Computed values

Calculations on KSrNbTcO6 [F-43m, cubic] with HSE yield a net magnetization of 0.0 Bohr magnetons per atom.

Calculations on NiZrTa2O8 [P2] with GGA-PBE yield a net magnetization of 0.0 Bohr magnetons per atom.

Calculations on zinc-blende FeAs [F-43m] with r²SCAN yield a net magnetization of 0.0 Bohr magnetons per atom.

Calculations on the cesium cobalt fluoride Cs2CoF6 [I4/mmm, tetragonal] with r²SCAN yield a net magnetization of 0.1 Bohr magnetons per atom.

With r²SCAN, we obtain for the platinum tin telluride PtSnTe [Pca2_1, orthorhombic] a net magnetization of 0.0 Bohr magnetons per atom.

Calculations on the manganese cobalt phosphide MnCoP [P4/nmm, tetragonal] with r²SCAN yield a net magnetization of 0.0 Bohr magnetons per atom. In experiments on MnCoP (Pnma), the net moment is 1.01 μB/atom (from the magnetisation).

Calculations on the nickel beryllium boride Ni20Be3B6 [Fm-3m, cubic] with r²SCAN yield a net magnetization of 0.0 Bohr magnetons per atom.

Calculations on the barium strontium zirconium oxide BaSrZr2O6 [Pmc2_1, orthorhombic] with r²SCAN yield a net magnetization of 0.0 Bohr magnetons per atom.

With r2SCAN+U, we obtain for the cobalt technetium chloride CoTcCl6 [C2/c, monoclinic] a net magnetization of 0.0 Bohr magnetons per atom.

Calculations on the potassium gold telluride KAuTe [Ibam, orthorhombic] with r²SCAN yield a net magnetization of 0.0 Bohr magnetons per atom.

Calculations on the barium platinum arsenide BaPtAs [P-6m2, hexagonal] with r²SCAN yield a net magnetization of 0.0 Bohr magnetons per atom.

With GGA-PBE, we obtain for the vanadium telluride V3Te4 [C2/m, monoclinic] a net magnetization of 0.0 Bohr magnetons per atom.

Calculations on Lu2BiO4Br [P4mm, tetragonal] with r2SCANh yield a net magnetization of 0.0 Bohr magnetons per atom.

With PBE0, we obtain for RbF3 [C2/m] a net magnetization of 0.2 Bohr magnetons per atom.

With rev-vdW-DF2, we obtain for CsAs4O6F [Amm2] a net magnetization of 0.0 Bohr magnetons per atom.

With PBE+U, we obtain for the barium chromium oxide BaCr3O6 [C2/m, monoclinic] (remark: the magnetic order is undecided) a net magnetization of 0.8 Bohr magnetons per atom.

With GGA-PBE, we obtain for KHf4S8 [F-43m] a net magnetization of 0.0 Bohr magnetons per atom.

Calculations on the potassium molybdenum oxide K5Mo11O31 [P1, triclinic] with r2SCAN+U (remark: the magnetic order is undecided) yield a net magnetization of 0.0 Bohr magnetons per atom.

Calculations on the lanthanum nickel gallium germanide LaNi2GaGe [I4mm, tetragonal] with r²SCAN yield a net magnetization of 0.0 Bohr magnetons per atom.

Calculations on Bi2Cu7S7 [R3m] with r²SCAN yield a net magnetization of 0.0 Bohr magnetons per atom.

Calculations on La3Ti2O4N3 [I-4m2] with HSE yield a net magnetization of 0.0 Bohr magnetons per atom.

With r²SCAN, we obtain for Tl3MnFeSe4 [P1] a net magnetization of 0.0 Bohr magnetons per atom.

With r2SCAN+rVV10, we obtain for the strontium platinum hydride Sr2PtH2 [I4/mmm, tetragonal] a net magnetization of 0.0 Bohr magnetons per atom.

With r2SCAN+U, we obtain for MnTaO3F [C2/m, monoclinic] a net magnetization of 0.4 Bohr magnetons per atom.